Calculated properties

Formula  Symmetry  System  Method  Remark  Result  experiment
CuAgCs$_2$Br$_3$Cl$_3$  Fmm2, No. 42  -  SG4  -  volume per atom 29.0 Å^3/atom  -
Au$_4$MgBa$_2$Ge$_3$  P$\bar{4}$m2, No. 115  neutral gold-on-germanium antisite (AuGe) (4-fold site), 30 atoms per supercell  r2SCAN  -  average displacement of first-nearest-neighbor atoms away from the defect site 0.190 angstrom; maximum host-atom displacement Δr$_{max}$ 0.191 angstrom  -
HBiSe$_2$O$_6$  Cmc2$_1$, No. 36  neutral oxygen vacancy (VO) (site 3 of 4), 60-atom simulation cell, with respect to the elemental phases  optB86b-vdW  doubtful: it includes the strain energy of another functional's geometry  defect formation enthalpy ΔH$_f$ 2.45 eV  -
Ta$_5$Te$_2$  I4/mmm, No. 139  two-dimensional structure, 2-layer slab  rev-vdW-DF2  -  density of states within about 0.2 eV of the Fermi energy 0.677 states/eV per atom  -
PtRu$_2$Sc$_3$  P$\bar{3}$m1, No. 164  -  LDA  -  density of states within about 0.4 eV of the Fermi energy 0.435 states/eV per atom  -
Al$_5$InAs$_6$  R3, No. 146  neutral interstitial indium (In$_{i}$), 24-atom simulation cell, with respect to the elemental phases  PBEsol  -  defect formation enthalpy ΔH$_f$ 3.05 eV  -
BaAg2Al2  P4/nmm  (100) surface, 4.6 Å film  HSE06  -  density of states within about 0.2 eV of the Fermi energy 0.448 states/eV per atom  -
V$_2$MoZr$_3$Si$_3$  Amm2, No. 38  -  PBEsol  -  density of states within about 0.4 eV of the Fermi energy 0.847 states/eV per atom; spin polarization P close to the Fermi level 19.67 %; maximum local spin moment 0.976 Bohr magnetons  -
Ga$_2$Co$_2$Ir$_2$FeMn  P$\bar{4}$m2, No. 115  -  r2SCAN  -  density of states within about 0.4 eV of the Fermi energy 0.414 states/eV per atom; spin polarization P close to the Fermi level 10.64 %; maximum local spin moment 3.467 Bohr magnetons  -
AuLaGe(11$\bar{2}$0) slab  P$\bar{6}$m2, No. 187  6.6 Å thick film  r²SCAN+SOC  -  density of states within about 0.2 eV of the Fermi energy 0.527 states/eV per atom  -
Sc2Fe3Al  P63/mmc  Ta substituting for Sc, 1 in 12  PBEsol+DMFT  -  long-time d-shell moment in the paramagnet (maximum over sites) 1.246 Bohr magnetons; maximum short-time (τ = 0) d-shell moment 2.114 Bohr magnetons  -
Ti$_2$C(100) slab  Pnma, No. 62  19.8 Å thick film  PBEsol  -  density of states within about 0.2 eV of the Fermi energy 0.777 states/eV per atom  -
Cu$_2$Nb  P6/mmm, No. 191  hafnium substituting for niobium (HfNb), 1 of 12 replaced  r2SCAN  doubtful  density of states within about 0.4 eV of the Fermi energy 0.292 states/eV per atom  -
Sn$_3$PdBa$_3$  P$\bar{1}$, No. 2  neutral palladium vacancy (VPd), 28-atom simulation cell, with respect to the elemental phases  optB88-vdW  doubtful: it includes the strain energy of another functional's geometry  defect formation enthalpy ΔH$_f$ 1.42 eV  -
Rb2KCu3As2  R-3m  -  PET-OMAD-S (machine-learned potential)  -  isotropic shear modulus μ (Hill approximation) 6.34 GPa; E$_{Hill}$ 17.39 GPa; stiffness matrix element C11 33.24 GPa; stiffness matrix element C12 13.57 GPa; stiffness matrix element C13 17.17 GPa; stiffness matrix element C33 46.06 GPa  -
Ga$_2$Na$_2$GeSe$_6$  Fdd2, No. 43  aluminum substituting for germanium (AlGe), 1 of 4 replaced  HSE06  -  energy of substitution -0.37 eV  -
ZrHfCSi  -  (110) thin film, ca. 12 Å thick, in the ordered crystal's own setting, outermost Si sites occupied by Ti  r2SCAN  -  magnetization M 0.20 Bohr magnetons per atom  -
Al$_2$NbHf$_3$  P$\bar{3}$m1, No. 164  -  PET-MAD-S 1.6 (machine-learned potential)  -  formation energy from the elements -0.32 eV atom⁻¹  -
AlHf$_4$C$_3$  P6$_3$/mmc, No. 194  nitrogen substituting for carbon (NC) (site 1 of 2), 4.17% N-doped  LDA  -  density of states within about 0.4 eV of the Fermi energy 0.237 states/eV per atom  -
MoCaBa$_2$O$_6$(010) slab  C2/m, No. 12  5.9 Å thick film  HSE06  -  calculated minimum direct band gap 3.792 eV  -
Ag$_3$Pd$_2$Mg$_3$(10$\bar{1}$0) slab  P$\bar{6}$2m, No. 189  6.3 Å thick film  PBEsol  -  E$_{vac}$ − E$_F$ 4.08 eV  -
FeMo$_2$Ta$_3$(110) slab  P4/mmm, No. 123  8.9 Å thick film  HSE06  doubtful: it includes the strain energy of another functional's geometry  surface energy σ 2.79 J m-2  -
Cu2CdPbTe4  Fmm2  -  PBEsol  -  calculated bandgap energy 0.00 eV  -
Zn$_3$MgO$_4$  Pmc2$_1$, No. 26  phosphorus substituting for oxygen (PO) (site 3 of 4), 1 of 16 replaced  mBEEF  doubtful  calculated largest E$_g$ near the Fermi energy 0.426 eV  Mg0.25Zn0.75O (alloy, wurtzite, P63mc): band gap 3.8 eV (film, 300 K, optical absorption)